Calculated properties

According to HSE06, Ge7S3Se4 (space group R3m, rhombohedral) has a calculated band gap of 0.54 eV.
According to rVV10, W2S3Te (space group P3m1, trigonal) (under uniaxial strain of -1% in the [11-20] direction) has a calculated band gap of 0.45 eV.
According to r²SCAN, CaMgAgAuCd (space group C2221) has a calculated band gap of 0.00 eV.
According to HSEsol, MnPd5 (space group P-62m) (remark: not the ground state) has a calculated band gap of 0.00 eV.
At the PBEsol level, LiAgRuH6 (space group P-6m2, hexagonal) shows a calculated band gap of 0.00 eV.
At the r²SCAN level, KBiSe2 (space group R3m, rhombohedral) shows a calculated band gap of 1.36 eV. Measurements on KBiSe2 (R-3m) find a band gap of 1.09 eV (powder, diffuse reflectance).
According to TASK, CdN6 (space group C2, monoclinic) (under uniaxial strain of +1.2% in the [100] direction) has a calculated band gap of 3.26 eV.
At the TASK level, strontiofluorite (strontium fluoride) (shear strain of +3% between the [001] and [110] directions) shows a calculated band gap of 10.52 eV.
According to DD-PBE0+SOC, GeBi2Te4 (space group R-3m) (-1.5% uniaxial strain along [0001], other dimensions held) (remark: doubtful: the gap is so narrow that the bands may be crossed or inverted) has a calculated band gap of 0.08 eV. Experimentally, unstrained GeBi2Te4 (R-3m) has a band gap of 0.18 eV.
According to HSE06, A15 V3Ga (space group Pm-3n) (+1.5% biaxial strain in the (001) plane) has a calculated band gap of 0.00 eV. In the lab, unstrained V3Ga (β, Cr3Si type, Pm-3n) shows a band gap of 0 eV (a metal, no gap).
According to LDA, YRhPtPd (space group Pmmm, orthorhombic) (at the lattice parameters of ScRhPtPd) has a calculated band gap of 0.00 eV.
According to GW (G0W0@r2SCAN), YCuOS (space group R-3m) has a calculated band gap of 2.46 eV.
According to rVV10, AlInSe4 (space group C2/m, monoclinic) has a calculated band gap of 0.16 eV.
At the HSE06 level, Cd4Bi2O (space group I4/mmm, tetragonal) shows a calculated band gap of 0.00 eV.
According to HSE06+D3(BJ), ScSb3STe5 (space group Pm, monoclinic) has a calculated band gap of 0.44 eV.
At the HSE06+D3(BJ) level, HfTiTe4 (space group P2/m, monoclinic) (P = 4.5 GPa) shows a calculated band gap of 0.00 eV.
At the HSE06 level, InAl2P2As (space group I-4m2, tetragonal) (under uniaxial strain of -2.4% in the [110] direction) shows a calculated band gap of 1.97 eV.
At the RS-DDH level, CdZn3S3Se (space group R3m, rhombohedral) (at the lattice parameters of MgZn3S3Se) shows a calculated band gap of 2.65 eV.
According to r2SCAN+SOC, Li3GdAs2 (space group P-3m1) has a calculated band gap of 0.00 eV.
At the GAM level, indium monoxide (space group I4/mmm, tetragonal) shows a calculated band gap of 0.34 eV.
At the rMS-RPBEl level, CoNiW2As4 (space group P-3m1, trigonal) (at the lattice parameters of CoNiW2P4) shows a calculated band gap of 0.00 eV.
According to revM11, CdInSbSe (space group R3m) (on the lattice of CdGaSbSe) has a calculated band gap of 4.65 eV.
At the HSE06 level, LuZnPO (space group R-3m) shows a calculated band gap of 1.78 eV.
According to HISS, SnGe3C2 (space group P3m1, trigonal) (P = 5 GPa) has a calculated band gap of 0.00 eV.
At the r2SCAN+rVV10 level, GeBi4Te7 (space group P-3m1) (+3% shear strain between [1-100] and [0001]) shows a calculated band gap of 0.76 eV. Experiment gives unstrained GeBi4Te7 (P-3m1) a band gap of 0.21 eV (electrical resistivity).
According to DD-r2SCANH, In4Se3S (space group R3m, rhombohedral) has a calculated band gap of 1.58 eV.
At the r²SCAN level, Ag2SiSe3 (space group C2/c, monoclinic) shows a calculated band gap of 0.55 eV.
According to HSE06, SrRuFeGe2 (space group F222, orthorhombic) has a calculated band gap of 0.00 eV.
According to HSEsol, In2Al3P2Sb3 (space group R3m, rhombohedral) has a calculated band gap of 0.26 eV.
At the HSE06 level, TaW2N3 (space group P31m) shows a calculated band gap of 0.00 eV.
According to HSE06, cesium hexafluorotitanate (space group Fm-3m, cubic) has a calculated band gap of 7.35 eV.
At the LDA level, β-titanium tribromide (P = 3 GPa) shows a calculated band gap of 0.00 eV.